Computed values

| Formula | Space group | System | Functional | Remark | Result | measured |
|---|---|---|---|---|---|---|
| Te3O4 | Pmmm | - | PBE+D3(BJ) | - | V/N 21.6 A^3/atom | - |
| CoSe | P63/mmc | - | CHGNet 0.3.0 (machine-learned potential) | doubtful: it relaxed to a cell whose proportions differ from the given one's by over 8% | V/N 14.3 A^3/atom | volume 15.12 Å³/atom (diffraction) |
| Sr₂ZrTiO₆ | Pmm2 | at the lattice parameters of Ba₂ZrTiO₆ | DFT-HSE06 | - | computed band gap E_g 3.98 eV | - |
| Fe₃AlSi | Pm3̄m | - | DFT-PBEsol | doubtful | DOS near E_F (about ±0.2 eV) 0.617 states/eV per atom; spin polarisation near the Fermi level -4.53 % | - |
| Ta₂MoLi | Fm3̄m | - | DFT-r2SCAN | - | V/N 16.2 A^3/atom | - |
| Fe₂GaAl | P4/mmm | - | MACE-MPA-0 (machine-learned potential) | - | G_H 61.62 GPa; Young's modulus E in the Hill approximation 158.9 GPa; isotropic Poisson ratio (VRH) 0.290; longitudinal wave velocity of the polycrystalline aggregate 5.391 km s⁻¹; v_t (polycrystal) 2.934 km s⁻¹; Debye temperature derived from elastic moduli 424.6 K | - |
| Y₃Sc₄GaN₈ | Pmmm | [100] axis strained by +2%, remaining dimensions unchanged | DFT-r2SCAN | - | computed E_g (direct) 0.548 eV | - |
| RuRh | P2/m | - | rev-vdW-DF2 | - | density of states at the Fermi level 1.093 states/eV per atom | - |
| Ga₆PAs₅ | P3m1 | -1.2% equibiaxial strain in (101̄0) | DFT-r2SCAN | - | hole effective mass (harmonic mean over directions) 0.177 m₀; energy difference ΔE with respect to the unstrained lattice 3.738 meV/atom; average in-plane stress (σ_xx + σ_yy)/2 (tensile > 0) -2.105 GPa | - |
| aluminum tantalate | Cmmm | (100) biaxial strain, ε_∥ = +2%, ε_⊥ = 0 | DFT-PBEsol | - | computed E_g (direct) 1.939 eV | - |
| Cu3Mn3BiSb2 | P3m1 | - | DFT-PBEsol | - | ρ_calc 8.121 g/cm^3; average nearest-neighbour interatomic distance 2.586 Å; lattice parameter along the a axis 4.270 Å; length of lattice vector c 10.46 Å; mean distance between the bismuth site and the 4 closest atoms 2.653 Å | - |
| WC-type NbN | P-6m2 | at 3 GPa | rSCAN | - | V/N 10.9 A^3/atom | NbN (P-6m2) at ambient pressure: volume 10.44 Å³/atom (diffraction) |
| Ba₂ZrTiO₆ | P4/mmm | - | DFT-PBEsol | - | V/N 13.6 A^3/atom | - |
| GeSiCSn | Cm | at 20 GPa | DFT-r2SCAN | - | ρ_calc 6.535 g/cm^3; average nearest-neighbour interatomic distance 2.035 Å; smallest first-neighbour distance of germanium 2.315 Å; longest Ge bond length in the first coordination shell 3.298 Å; relative volume variation -19.83 % | - |
| cadmium chloride | R3̄m | -1.5% equibiaxial strain in (0001) | DFT (LDA) | - | lowest optical-branch frequency at the BZ center (negative for an imaginary mode) 135.9 cm-1 | - |
| WMoS₂Te₂ | P6̄m2 | +0.8% equibiaxial strain in (0001) | rVV10 | - | out-of-plane strain normal to (0001) -0.410 % | - |
| Sc2GaAlO6 | Cm | - | SevenNet-0 (machine-learned potential) | - | V/N 11.4 A^3/atom | - |
| Li2S | P63/mmc | - | DFT-PBE | - | Debye temperature derived from elastic moduli 415.9 K | - |
| hafnium silicate | Cmmm | [001] axis strained uniaxially by +1.5% | r2SCAN+rVV10 | - | computed band gap E_g 2.45 eV | unstrained HfSiO4 (amorphous): band gap 6.0 eV |
| InGa₂Sb₃ | P3m1 | - | PET-OMAD-S (machine-learned potential) | - | V/N 30.5 A^3/atom | - |
| GeSiO₄ | Cmmm | [001] axis strained uniaxially by -1% | HSE06@PBE | - | computed E_g (direct) 5.010 eV | - |
| SnPb₅Si₂ | P3m1 | at 6 GPa | PET-MAD-S 1.6 (machine-learned potential) | - | V/N 31.0 A^3/atom | - |
| Cs₂Pb₂Cl₃Br₃ | P4̄m2 | - | PET-OMAD-S (machine-learned potential) | - | V/N 38.0 A^3/atom | - |
| Fe₂CoPd₂ | I4mm | - | DFT-PBEsol | - | maximum spin magnetic moment on a single atom 2.806 Bohr magnetons | - |
| Cr3Mo3CN5 | P3m1 | - | DFT-PBE | - | ρ_calc 7.568 g/cm^3; average nearest-neighbour interatomic distance 2.084 Å; lattice parameter along the a axis 2.973 Å; length of lattice vector c 15.08 Å; mean distance between the chromium site and the 6 closest atoms 2.079 Å | - |
| MoS2 | - | sheet | DFT-HSE06 | - | computed band gap E_g 2.42 eV | - |
| SrBaRu₂O₆ | Fm3̄m | at 8 GPa | DFT-PBEsol | - | net magnetization 0.26 μ_B/atom | - |
| boron nitride | - | sheet, biaxially strained in plane by -1% | DFT-PBEsol | - | average nearest-neighbour interatomic distance 1.432 Å; out-of-plane distance between the outermost atoms 0.000 Å; smallest first-neighbour distance of boron 1.432 Å; longest B bond length in the first coordination shell 1.432 Å | - |
| Pb₂Zn₂Se₂TeS | P3m1 | - | DFT-PBEsol | - | V/N 29.4 A^3/atom | - |
| SnGeSi2O8 | Immm | at 9 GPa | rigid-ion Morse (force field) | - | V/N 9.2 A^3/atom | - |
| GeBi₂S₂Te₂ | Imm2 | - | PET-OMat-S (machine-learned potential) | - | lowest optical-branch frequency at the BZ center (negative for an imaginary mode) -86.57 cm-1 | - |
| InGa₃N₄ | Cm | - | HSE06@PBE | - | computed band gap E_g 1.94 eV | In0.25Ga0.75N (alloy, wurtzite, P63mc): band gap 2.71 eV (film, spectroscopic ellipsometry) |